Simulation summary

compound & space group & system & functional & calculated VBM–CBM gap [eV] & measured \\
\hline
hexagonal Ni$_6$GeSi$_2$ & P-6, hexagonal & lattice parameters set to Pd$_6$GeSi$_2$ values & rSCAN & 0.00 & - \\
Li3Cl2At & Imm2 & +2.4% biaxial strain in the (001) plane, other dimensions held & HISS & 4.53 & - \\
hexagonal LiSrP & P-6m2, hexagonal & - & SG4 & 0.69 & - \\
rhombohedral Ga$_2$PbBr$_6$ & R3, rhombohedral & - & GLLB-SC & 4.06 & - \\
monoclinic Ca$_2$Pt$_2$Ga & C2/m, monoclinic & - & GGA-PBEsol & 0.00 & - \\
tetragonal Al$_2$CS & P-4m2, tetragonal & applied [001]–[110] shear of +4.5% & GGA-PBEsol & 0.20 & - \\
monoclinic Hf$_2$Pt$_2$ZnHg & C2/m, monoclinic & biaxial ε$_∥$ = -0.8%, (001) plane & HSE & 0.00 & - \\
rhombohedral Ga$_3$Al$_5$As$_4$P$_4$ & R3m, rhombohedral & - & r²SCAN & 1.40 & - \\
cubic Cd$_6$Si$_2$N & Fm-3m, cubic & lattice parameters set to Mg$_6$Si$_2$N values & LAK & 0.00 & - \\
orthorhombic MgO$_2$ & Cmcm, orthorhombic & - & PBEsol+D3 & 1.36 & MgO2 (Pa-3): optical gap 4.41 eV (nanostructure, UV-Vis absorption) \\
orthorhombic VWCu$_2$ & Cmmm, orthorhombic & - & DFT-LDA & 0.00 & - \\
AgSnSb & F-43m & - & HSE & 0.00 & - \\
Sr2MgH6 & P-3m1 & - & SCAN & 3.29 & - \\
ZnAl2S4 & R-3m & - & evGW0@r²SCAN & 2.93 & ZnAl2S4 (layered hexagonal): band gap 4.36 eV \\
L10 CoPt & P4/mmm, tetragonal & +1% [001] uniaxial strain & optB88-vdW & 0.00 & unstrained CoPt (phase not stated): band gap 0 eV (metallic, no gap) \\
monoclinic YFCl$_2$ & C2/c, monoclinic & - & DFT-LDA & 4.50 & - \\